compound; symmetry; system; method; remark; result; lab value
Mg₂HfTiO₆; P4/mmm; -; MACE-MPA-0 (machine-learned potential); -; softest optical mode frequency at q = 0 (negative if unstable) -226.1 cm^-1; -
BiI; Pm3̄m; -; r2SCAN+D3(BJ); doubtful; density of states N(E) averaged over approximately E_F ± 0.2 eV 0.790 states/eV per atom; -
BAs; P6₃/mmc; under biaxial strain of +0.5% in the (0001) plane; GFN1-xTB (tight binding); -; softest optical mode frequency at q = 0 (negative if unstable) -196.4 cm^-1; -
MgGeSn₂N₄; C2; applied [001]–[010] shear of +1.5%; HSE06@PBE; -; computed E_g (direct) 1.504 eV; -
GeSi₂N₄; Pm; [010] axis strained by +1.5%, remaining dimensions unchanged; GGA-PBE; -; computed E_g (direct) 3.434 eV; -
Ni2Cu3Al3; C2/m; +1.5% biaxial strain in the (010) plane; r²SCAN; -; "lattice parameter a 8.686 Å; b-axis lattice constant 3.908 Å; crystal density 6.491 g/cm³; mean nearest-neighbour distance 2.415 Å"; -
AlB2-type ZrB2; P6/mmm; -; GGA-PBEsol; -; "stiffness matrix element C33 453.7 GPa; stiffness matrix element C44 265.9 GPa; Hill-averaged Poisson ratio 0.134; polycrystalline longitudinal elastic wave velocity v_l 9.634 km s⁻¹; transverse acoustic velocity v_T in polycrystalline form 6.265 km s⁻¹; θ_D from the mean sound velocity 946.6 K"; C33 436 GPa (single crystal, 300 K, rectangular parallelepiped resonance), C44 247.5 GPa (single crystal, 300 K), Poisson's ratio 0.14 (298 K), Debye temperature 585 K (calorimetric, low temperature, acoustic modes only convention, low-temperature heat capacity)
RuB₄; Pnnm; lattice fixed to that of FeB₄; LDA; -; density of states N(E) averaged over approximately E_F ± 0.2 eV 0.228 states/eV per atom; -
InGaPSb; Pmm2; -; GGA-PBE; -; "G_VRH 28.72 GPa; E_Hill 72.42 GPa; Hill-averaged Poisson ratio 0.261; empirical-model Hv 4.337 GPa; polycrystalline longitudinal elastic wave velocity v_l 4.221 km s⁻¹; transverse acoustic velocity v_T in polycrystalline form 2.401 km s⁻¹"; -
TlBiSe2; R-3m; -; GGA-PBEsol; -; "lattice parameter a 4.237 Å; unit cell dimension c 22.08 Å; crystal density 8.290 g/cm³; mean nearest-neighbour distance 3.007 Å; d_min(Se–first shell) 2.949 Å; largest Se–ligand distance in the first coordination shell 3.180 Å"; a = 4.24, c = 22.33 Å (rhombohedral, hexagonal axes)
alpha-Zn3P2; P42/nmc; -; GGA-PBE; -; softest optical mode frequency at q = 0 (negative if unstable) 14.88 cm^-1; -
MoTiS₂Se₂; P3m1; -; PBE+D3(BJ); -; ΔE_f -0.98 eV atom⁻¹; -